PBEsol run on MgAl2S2Se2 [I41md], +2.4% biaxial strain in the (001) plane finished: strain normal to the (001) plane = -3.262 %
PET-MAD-S 1.6 (machine-learned potential) run on Ga2 S1 Te1 [R-3m, rhombohedral] finished: formation energy = -0.29 eV per atom
r²SCAN run on Na2 Nb1 O6 Ta1 [P4/m, tetragonal] finished: hole mass (harmonic mean over directions) = 1.673 m_e
PBEsol+D3(BJ) run on chalcopyrite CuGaSe2 [I-42d, tetragonal], -0.5% [001] uniaxial strain finished: volume = 21.5 Å³ per atom [measured: unstrained CuGaSe2 (I-42d): volume = 21.76 Å³/atom (293 K, diffraction)]
PBEsol run on Ni4GeSi3 [P21], at 4 GPa finished: longest distance from Ge to its first shell of neighbours = 2.699 Å, change in volume = -2.147 %
r²SCAN run on beta-NaHSO4 finished: calculated smallest direct gap = 6.546 eV
rev-vdW-DF2 run on Se1 Te7 V3 W1 [Pm, monoclinic] finished: volume = 23.9 Å³ per atom
PBE run on Pt1 Sb1 Y1 [F-43m, cubic] (remark: doubtful: the gap is so narrow that the bands may be crossed or inverted) finished: calculated smallest direct gap = 0.094 eV [measured: band gap = 0.16 eV (high-temperature resistivity)]
PBEsol run on Be12 Ta1 [I4/mmm, tetragonal], +4.5% biaxial strain parallel to (100) finished: lattice constant c = 4.388 Å, density = 3.950 g/cm³, mean distance to the nearest neighbour = 2.206 Å, shortest distance from Ta to its first shell of neighbours = 2.537 Å, longest distance from Ta to its first shell of neighbours = 2.852 Å, strain normal to the (100) plane = -0.755 % [measured: unstrained Be12 Ta1 (I4/mmm): density = 4.18 g/cm³ (X-ray density); unstrained Be12 Ta1 (ThMn12 type, I4/mmm): a = 7.322, c = 4.247 Å (X-ray diffraction)]
PBEsol run on spinel MgGa2O4 [Fd-3m, cubic] (remark: without LO-TO splitting) finished: highest zone-center phonon frequency = 679 cm⁻¹ [measured: MgGa2O4 (alloy, Fd-3m): highest zone-centre phonon = 752.2 cm⁻¹ (Raman)]
vdW-DF-cx run on Hg1 Pb1 Te2 [P3m1, trigonal] finished: hole mass (harmonic mean over directions) = 0.435 m_e
PBE+U run on Al1 B4 Gd1 [Cmmm, orthorhombic] finished: volume = 10.4 Å³ per atom